compound	space group	functional	remark	result	experiment
H in the Mo matrix with 10 ppm Sc solute at +0.8 GPa and a temperature of 220 °C	-	DFT (PBE)	positive pressure is hydrostatic tension	migration energy barrier 0.119 eV; trap binding energy Eb 0.264 eV	-
CdHg₂BaS₄ (010) surface	I222	band alignment in G0W0 (on r2SCAN's bands)	-	G₀W₀ ionisation potential (IP) 7.61 eV; one-shot GW electron affinity at the most stable facet 4.97 eV	-
Sr2NiFeO6	Fm-3m	r2SCAN+U	-	maximum local moment m_max 3.23 Bohr magnetons; magnetization 0.49 T; absolute value of the spin polarization at EF 21 %; energetic preference for ferromagnetism over the lowest-lying alternative ordering 122 meV per magnetic atom	SrFe0.5Ni0.5O3 (alloy, Pm-3m): saturation moment per atom = 0.36 μB (5 K, SQUID magnetometry)
Al₄TbCa	R3̄m	BEEF-vdW	-	density ρ 4.10 g/cm^3; total DOS at the Fermi energy 0.51 per eV per atom	-